Computed values

DFT (r2SCAN) predicts that a neutral Se vacancy (site 2 of 3) in Zn5SSe3Te (space group Imm2) (30-atom cell) has a computed max. energy gap near E_F of 1.804 eV and a computed E_LUMO − E_HOMO of 1.804 eV.
vdW-DF-C09 gives LuVS6 (space group Pm, No. 6) a computed band-gap energy of 0.00 eV.
DFT (r2SCAN) predicts that Ga2AlAsSb2 (space group Imm2, No. 44) has a m_e* of 0.05 m_0.
HSE06@PBE gives NaZnAs (space group P4/nmm, No. 129) a computed minimum direct band gap of 1.234 eV.
PBE+D3 gives the point defect Se(S) (next to 3 Cd and 3 Zn) in MgCdZnS3 (space group P3m1, No. 156) (substitution level 1/12) (remark: doubtful: it includes the strain energy of another functional's geometry) a ΔE_sub of 0.34 eV.
AM05 predicts that Ti2ZnSi (space group Pmmm, No. 47) has a DOS near E_F (about ±0.4 eV) of 0.749 states/eV per atom.
DFT (r2SCAN) gives the (010) surface of MnCoSi (space group Pnma, No. 62) (film 3.5 angstroms in thickness) (remark: doubtful: it includes the strain energy of another functional's geometry) a specific surface energy of 2.05 J/m2.
PET-MAD-S 1.6 (machine-learned potential) gives Bi2Cl5F (space group I4/mmm, No. 139) a G_H of 15.14 GPa, a VRH Young's modulus of 40.25 GPa, a highest phonon frequency at q = 0 for the cell used in the calculation of 386.4 cm-1 and a Poisson's ratio (Voigt–Reuss–Hill average) of 0.330.
DFT (r2SCAN) predicts that the (010) surface of ordered Ta0.5Nb0.5P (space group Pc, No. 7) (film 18.7 angstroms in thickness) has a computed band-gap energy of 0.00 eV.
PET-OMAD-S (machine-learned potential) predicts that the (010) surface of HfZr2TiN2 (space group Amm2, No. 38) (film 7.7 angstroms in thickness) has a specific surface energy of 2.17 J/m2.
WC gives the (11-20) surface of ordered Sn0.25Si0.75 (space group R3m, No. 160) (hydrogen-terminated film, 8.1 Å thick) a conduction band minimum below the vacuum level of 3.50 eV.
PBE+D3(BJ) gives a sheet of AgP2BiSe6 (space group R-3) (1 layer) (remark: doubtful) an ionisation energy of 5.64 eV.
DFT (PBEsol) predicts that Ba2HfPbO6 (space group P4/mmm) has a computed band-gap energy of 1.48 eV.
DFT (PBEsol) gives In3Ga3PAs5 (space group R3, No. 146) a length of lattice vector a of 7.120 Å and a lattice parameter c of 20.43 Å.
DFT (PBEsol) gives PtNiAl2 (space group Pmn2_1, No. 31) a computed band-gap energy of 0.00 eV.
DFT-LDA gives the (100) surface of InBAlAs3 (space group Imm2) (7.6 Å film) a vacuum work function of 4.76 eV.
HSE03 gives beta-PbO a computed minimum direct band gap of 3.053 eV. Experiment gives PbO (P4/nmm) a smallest direct gap of 2.84 eV (300 K, optical absorption).
DFT (r2SCAN) gives the point defect Cl(O) (site 1 of 2) in CaPbMo2O8 (space group I-4, No. 82) (x_Cl = 3.12%) a net spin magnetization integrated over the cell of 1 μ_B and a max. atomic spin moment m_s of 0.400 μ_B.
DFT (r2SCAN) predicts that SnSiGeN4 (space group Pm, No. 6) has a mean high-frequency relative permittivity of 4.915 and a mean long-wavelength refractive index of 2.217.
hybrid DFT (HSE06) predicts that the (11-20) surface of CdMnS2 (space group R3m) (6.1 Å film) (remark: not the ground state) has a conduction band minimum below the vacuum level of 3.60 eV.
r²SCAN+D3(BJ) predicts that WMoS2Te2 (space group Cm, No. 8) has a length of lattice vector a of 14.00 Å, a lattice constant b of 3.360 Å, a lattice parameter c of 5.776 Å, a calculated density of 7.472 g/cm3, an average nearest-neighbour interatomic distance of 2.502 Å and a β angle of the conventional unit cell of 101.5 °.
PBE+D3(BJ) predicts that the point defect In(i)⁰ in InAs (32-atom cell, In-rich growth conditions) (remark: doubtful: it includes the strain energy of another functional's geometry) has a formation energy E_f of 2.31 eV.
DFT (r2SCAN) gives the (100) surface of Fe2Ni (space group C2/m) (18.4 Å film) (remark: doubtful: it includes the strain energy of another functional's geometry) a specific surface energy of 2.16 J/m2.
PET-OMAD-S (machine-learned potential) gives the (110) surface of WAs (space group I4_1md, No. 109) (film 3.5 angstroms in thickness) a specific surface energy of 1.54 J/m2.